Formula & Symmetry & Case & Theory & Remark & Result & measured \\
\hline
NaCl-type barium monotelluride & - & - & PBE0 & - & magnetic moment 0.00 μB/atom & - \\
Ga7Se10 & R32 & (10-10) surface, slab: large & the study of adsorption in HSE06 (starting from r2SCAN+rVV10's structures) & - & CO adsorption energy (HSE06) -0.47 eV & - \\
BaClF (barium fluoride chloride) & Pnma, No. 62 & - & r2SCAN & - & magnetic moment 0.00 μB/atom & - \\
WIrAl (111) surface & F-43m, No. 216 & - & r2SCAN & - & E_surf 2.36 J/m2 & - \\
Mn2ScSbO6 & P1 & - & r2SCAN+U & - & G-modulus 57 GPa; modulus of elasticity 150 GPa & - \\
K2TeO3 (potassium tellurate(IV)) & P-3, No. 147 & - & derived from HSE06, and from the study of self-trapping (r2SCAN+rVV10, with the carrier's self-interaction removed), with any spin-orbit correction & - & computed conduction band minimum relative to the small hole polaron level, with any spin-orbit correction to Eg 3.04 eV & - \\
TlZn7Sc15HfO32 & Cm, No. 8 & - & r2SCANh & - & computed E_gap 2.82 eV & - \\
RbCu2VSeS3 (010) surface & Ama2, No. 40 & - & r2SCAN & - & E_surf 0.16 J/m2 & - \\
Ti6Ru7Al & R-3 & - & r2SCAN & - & density ρ 8.50 g/cm³; signed distance to the hull of all other phases (positive above) -4 meV per atom; cohesive energy (E_coh) 6.27 eV/atom; DOS at the Fermi level 0.20 per eV per atom & - \\
CaLa8Ru27Si17C & Cm, No. 8 & - & r2SCAN & - & density ρ 8.19 g/cm³; signed distance to the hull of all other phases (positive above) 113 meV per atom; cohesive energy (E_coh) 6.01 eV/atom; DOS at the Fermi level 0.54 per eV per atom & - \\
Fe3NiP3 & Pnma & (001) surface & RPBE & - & ΔE_OH* (RPBE) -0.41 eV & - \\
B2Se3 (diboron triselenide) & Cc, No. 9 & - & HSE06 & - & computed E_gap 1.99 eV & - \\
Ga3SiCN3 & Pm, No. 6 & - & r2SCAN & - & magnetic moment 0.00 μB/atom & - \\
Ir3CuBe4 (100) surface & Im-3m, No. 229 & - & r2SCAN & - & E_surf 2.56 J/m2 & - \\
ZnGaSbTe & Pmn21, No. 31 & - & r2SCAN+rVV10 & - & density ρ 5.63 g/cm³; signed distance to the hull of all other phases (positive above) 25 meV per atom; cohesive energy (E_coh) 2.85 eV/atom & - \\
magnesium metasilicate post-perovskite & - & - & r2SCAN & - & formation enthalpy -2.82 eV/atom & MgSiO3 (I): formation enthalpy -1548.9 kJ/mol (298.15 K, HF solution calorimetry) \\
BiSiAsO5 & R3, No. 146 & - & r2SCAN & - & formation enthalpy -1.80 eV/atom & - \\
MnNi12Ga2Sb & I4/mmm, No. 139 & - & r2SCAN & - & density ρ 9.22 g/cm³; signed distance to the hull of all other phases (positive above) 17 meV per atom; cohesive energy (E_coh) 4.41 eV/atom; DOS at the Fermi level 0.64 per eV per atom & - \\
GdAg12Cd5InSn5Te12Se12 & C2 & - & HSE06 & - & computed direct gap Eg^dir 0.70 eV & - \\
Cs2SnI6 & Fm-3m & - & r2SCAN+rVV10 & - & computed E_gap 0.26 eV & - \\
HgIn4Te2Se & P2/m, No. 10 & - & r2SCAN+rVV10 & - & G-modulus 15 GPa; modulus of elasticity 41 GPa & - \\
ScMgHf14C8N8 (010) surface & Pm, No. 6 & - & r2SCAN & on the ScMgHf2CN3 side of (010), C next to Hf, H to C & EFS(CH4 dissociation, adjacent fragments, r²SCAN) -0.16 eV & - \\
calcium ferrite-type CaAl2O4 & Pnma & - & r2SCAN & - & mean atomic volume 9.4 Å³ per atom & CaAl2O4 (P21/c): volume 12.73 Å³/atom (diffraction) \\
TaMo13As & P4/nmm, No. 129 & - & PBEsol & - & G-modulus 121 GPa; modulus of elasticity 312 GPa & - \\
Y(BF4)3 & Fm-3c & - & r2SCAN & - & magnetic moment 0.00 μB/atom & - \\
CsRb(SH)(SeH) & P21 & - & r2SCAN+rVV10 & - & computed E_gap 3.46 eV & - \\
Ru2GaAlGe & Cmcm, No. 63 & - & r2SCAN-L & - & formation enthalpy -0.41 eV/atom & - \\
Na2Li9CuV12O36 & C2, No. 5 & - & r2SCAN & - & mean atomic volume 12.5 Å³ per atom & - \\
MgZnTe2 & Pna21 & - & r2SCAN & - & density ρ 4.59 g/cm³; signed distance to the hull of all other phases (positive above) 16 meV per atom; cohesive energy (E_coh) 2.73 eV/atom & - \\
CuVO2 & C2/m, No. 12 & - & r2SCAN+U & - & density ρ 5.38 g/cm³; signed distance to the hull of all other phases (positive above) 49 meV per atom & - \\
Hf3InB4Bi & P3m1 & - & r2SCAN & - & density ρ 11.08 g/cm³; signed distance to the hull of all other phases (positive above) 70 meV per atom; cohesive energy (E_coh) 6.11 eV/atom; DOS at the Fermi level 0.16 per eV per atom & - \\
reidite (zirconium(IV) silicate) & - & - & HSE06 & - & computed E_gap 6.04 eV & ZrSiO4 (phase not stated): band gap 6.5 eV \\